BaHfS3 (Pnma)
functional: DFT-r2SCAN
electron effective mass for density of states calculations: 0.70 m₀
conduction-band effective DOS at 300 K: 1.5e+19 cm^-3
energy separation to the next conduction band: 0.08 eV
hole mass: 0.75 m₀
effective hole mass for density of states calculations: 0.84 m₀
NV (300 K): 1.9e+19 cm^-3

CsLiThSe3 (Cmcm)
functional: r²SCAN+rVV10
mean Bader basin volume V_Bader of Cs: 38.4 Å3
mean Bader basin volume V_Bader of Li: 3.6 Å3
mean Bader basin volume V_Bader of Th: 22.1 Å3
mean Bader basin volume V_Bader of Se: 40.8 Å3

rhombohedral Na3Y3IrO8 (sodium yttrium iridium oxide) (R-3m, No. 166)
functional: DFT-r2SCAN
mean atomic volume: 14 Å³ per atom

CaHg(SO4)2 (P-3m1)
functional: DFT-r2SCAN
E_hull: 81 meV/atom
crystal binding energy relative to isolated atoms: 4.28 eV/atom
ρ_calc: 4.26 g/cm3
formation energy with SOC: -1.677 eV/atom

cubic Tb3Cu3Sb4 (terbium copper antimonide) (I-43d, No. 220), 121Sb nuclear gamma resonance (NGR) spectrum
functional: DFT-r2SCAN
Sb Mössbauer shift δ (w.r.t. InSb): 1.22 mm/s
e²qQ for Sb: 7.39 mm/s
electric field gradient Vzz at Sb: -16.9 ×10²¹ V/m²
electric field gradient asymmetry η at the antimony nucleus: 0.00

Sc6Rh5In (Immm)
functional: DFT-r2SCAN
per-atom electron population of the occupied In(5p) states: 2.6
occupied In 5p band centre relative to EF: -2.69 eV

monoclinic InSeS (P21/c, No. 14)
functional: DFT-r2SCAN
r2SCAN band gap without spin-orbit coupling: 1.63 eV

hexagonal CePdAs (cerium palladium arsenide) (P63/mmc, No. 194)
functional: DFT-r2SCAN
electric field gradient Vzz at As: -8.08 ×10²¹ V/m²
electric field gradient asymmetry η at the arsenic nucleus: 0.00
magnitude of the As quadrupole coupling constant: 60.8 MHz
position of the highest-frequency peak in the arsenic NQR spectrum: 30.4 MHz

monoclinic In3TiCl6 (indium titanium chloride) (P21/c, No. 14)
functional: r²SCAN+U+rVV10
computed energy band gap: 1.4 eV

trigonal Hf6N (hafnium nitride) (P-31m, No. 162)
functional: DFT-r2SCAN
worst-axis resistivity scaling figure of merit ρ0 × λ: 30.4 ×10⁻¹⁶ Ω m²

monoclinic GaAlCrF6 (gallium aluminum chromium fluoride) (C2, No. 5)
functional: r²SCAN+U
per-atom electron population of the occupied Ga(4s) states: 1.9
Ga 4s-band center vs. VBM (occupied states): -2.99 eV
per-atom electron population of the occupied Ga(4p) states: 0.4
Ga 4p-band center vs. VBM (occupied states): -6.00 eV
per-atom electron population of the occupied Al(3p) states: 0.5
Al 3p-band center vs. VBM (occupied states): -7.13 eV

demicheleite-(Cl) (BiSCl)
functional: DFT-HSE06
computed energy band gap: 2.6 eV
experiment: band gap 1.9 eV (powder)

W2Cr3B4 (P21/c)
functional: DFT-r2SCAN
average net Bader charge per W atom: 0.88 e
average net Bader charge per Cr atom: 0.78 e
average net Bader charge per B atom: -1.03 e

trigonal Ag-Zn-Al compound AgZn4Al7 (P-3m1, No. 164)
functional: DFT-r2SCAN
Im ε_inter at ħω = 3 eV: 9.7
Im ε_inter at ħω = 5 eV: 2.0

Ni2IrSe6 (C2/m)
functional: r²SCAN+rVV10
ε′(633 nm): -6.2
imaginary relative permittivity (2nk) at 633 nm: 19

orthorhombic Sr3LaCu2O8 (strontium lanthanum copper oxide) (Amm2, No. 38)
functional: DFT-r2SCAN
average net Bader charge per Sr atom: 1.59 e
average net Bader charge per La atom: 2.12 e
average net Bader charge per Cu atom: 1.39 e
average net Bader charge per O atom: -1.21 e